Calculated properties

Compound	Space group	Case	Functional	Remark	Result	observed
Fe	-	thin (0001)-oriented layer, thickness ≈ 10 Å, Ru substituted for the outermost Fe	DFT-PBEsol	-	electronic DOS in a window of about ±0.2 eV centered on the Fermi energy 1.207 states/eV per atom; spin polarization near E_F -1.43 %	-
(110) Fe2CoNi surface	P4/mmm, tetragonal	4.1 Å thick film	DFT-PBE	-	specific surface energy 1.9 J m-2	-
TiNbSi4	F222	-	PET-MAD-S 1.6 (machine-learned potential)	without LO-TO splitting	top zone-centre optical mode 410 cm-1	-
InGa3Se3S	P3m1	neutral Se-on-S antisite, 32-atom cell, from the pure elements	PBEsol+D3	doubtful: it includes the strain energy of another functional's geometry	ΔE_f 0.2 eV	-
(100) Sb2Te3 surface	Immm, orthorhombic	6.5 Å thick film	DFT-PBEsol	-	electron work function 4.7 eV	Sb2Te3 (R-3m): work function = 4.45 eV
Ga2NP	R3m, rhombohedral	oxygen incorporated on the nitrogen sublattice (ON), sublattice concentration 1/7	DFT (LDA)	doubtful: it includes the strain energy of another functional's geometry	substitution energy E_sub -1.6 eV	-
ordered SnS1.5Se0.5	P3m1, trigonal	-	r2SCANh	-	calculated maximum bandgap in the neighbourhood of the Fermi energy 1.497 eV; calculated HOMO-LUMO gap 1.497 eV	-
RuPdSi4	R-3m	Ga substituting for Si (10-fold site), 1 in 16	DFT-PBE	-	electronic DOS in a window of about ±0.4 eV centered on the Fermi energy 0.393 states/eV per atom	-
(100) D022 TaPd3 surface	I4/mmm, tetragonal	5.9 Å thick film	DFT-PBE	-	electronic DOS in a window of about ±0.2 eV centered on the Fermi energy 0.791 states/eV per atom	-
(001) PtPb4 surface	Ccce, orthorhombic	13.4 Å thick film	DFT-PBEsol	-	electronic DOS in a window of about ±0.2 eV centered on the Fermi energy 0.503 states/eV per atom	-
(11-20) FePd surface	R-3m, rhombohedral	5.3 Å thick film	MACE-MPA-0 (machine-learned potential)	-	specific surface energy 1.6 J m-2	-
cubic BaSnO3	Pm-3m, cubic	-	MACE-MPA-0+D3(BJ) (machine-learned potential)	-	longitudinal sound velocity v_l (polycrystalline) 6.050 km/s; v_t (polycrystal) 3.530 km/s; θ_D from elastic constants 479.4 K	longitudinal speed of sound = 6.37 km/s (at 95% of full density, at room temperature, by ultrasonic pulse-echo, on a polycrystal), transverse speed of sound = 3333 m/s (cubic perovskite), Debye temperature = 522 K (polycrystal, 95% dense, from elastic constants, ultrasonic pulse-echo sound speeds)
(110) CsCl-type TiOs surface	-	6.5 Å thick film	DFT-PBEsol	-	electronic DOS in a window of about ±0.2 eV centered on the Fermi energy 0.845 states/eV per atom	-
PbSi3C3Sn	Pm, monoclinic	-	DFT-r2SCAN	-	volume 16 Å³/atom	-
Ta2Nb2CuAgAl10	I4/mmm, tetragonal	neutral antisite aluminum on the niobium sublattice (AlNb), 32 atoms per supercell	WC	-	electronic DOS in a window of about ±0.4 eV centered on the Fermi energy 0.409 states/eV per atom	-
(001) monoclinic HfO2 surface	P21/c, monoclinic	7.8 Å thick film	DFT-HSE06	-	valence band maximum below the vacuum level 8.3 eV	-
A15 Nb3Sn	-	-	PET-OMat-S (machine-learned potential)	-	formation energy from the elements -0.2 eV per atom	NbSn0.3333 (alloy, Pm-3n): formation enthalpy = -21.59 kJ/mol (298 K, Knudsen effusion mass spectrometry at high temperature)
Cu2O	Pn-3m	(111) surface, 5.0 Å film	DFT-PBEsol	doubtful: it includes the strain energy of another functional's geometry	specific surface energy 0.9 J m-2	-
InBPSb	R3m	neutral B vacancy, 28-atom cell	DFT-r2SCAN	-	calculated maximum bandgap in the neighbourhood of the Fermi energy 0.417 eV; calculated HOMO-LUMO gap 0.000 eV	-
Al2GaSb3	Cc	-	DFT-r2SCAN	-	volume 29 Å³/atom	-
GaSb	-	neutral gallium vacancy (VGa), 32-atom host supercell, Ga-rich regime	PET-MAD-S 1.6+D3(BJ) (machine-learned potential)	-	ΔE_f 2.3 eV	-
Mo3CrN4	P-6m2, hexagonal	-	DFT-PBEsol	-	lowest zone-center optical phonon frequency (negative if imaginary) 114.6 cm-1	-
CoFe	P21/m, monoclinic	-	DFT-PBE	-	volume 11 Å³/atom	CoFe (Pm-3m): volume = 11.66 Å³/atom (diffraction)
(100) IrCoGeSi surface	P21, monoclinic	9.3 Å thick film	PET-OMat-S (machine-learned potential)	-	specific surface energy 1.4 J m-2	-
zinc-blende GaP	F-43m	(110) surface, 7.8 Å film	HSE06@PBE	-	calculated E_g^dir 2.566 eV	bulk GaP (F-43m): smallest direct gap = 2.78 eV (298 K, at zone centre)
ordered SrCd0.5Hg0.5	Fm-3m, cubic	-	DFT (LDA)	-	volume 29 Å³/atom	-
K5SrCaP3	I-4m2, tetragonal	-	DFT-PBEsol	doubtful: the cell and its end members may not have kept one structure	alloy formation enthalpy from the I4/mmm parent compounds K5Ca2P3 and K5Sr2P3 5.380 meV/atom	-
Fe2PtPd	Pmmm, orthorhombic	-	PET-OMat-S (machine-learned potential)	-	B_0 42 GPa	-
(110) ordered Hf0.5Ti0.5N surface	P4/mmm, tetragonal	8.8 Å thick film	DFT-PBE	-	mean nearest-neighbour distance 2.118 Å; z_max − z_min of the slab's atomic positions 6.748 Å; shortest interatomic distance d_min 2.014 Å	-
MoSnSi	P3212	Al substituting for Sn, 1 in 9	DFT-r2SCAN	-	substitution energy E_sub -1.6 eV	-
Ga2NAs	P3m1	-	DFT-PBE	-	electronic DOS in a window of about ±0.4 eV centered on the Fermi energy 0.102 states/eV per atom	-
(11-20) ordered Ga0.5Al0.5Sb surface	R3m, rhombohedral	6.5 Å thick film	DFT-PBE	-	electron work function 4.6 eV	-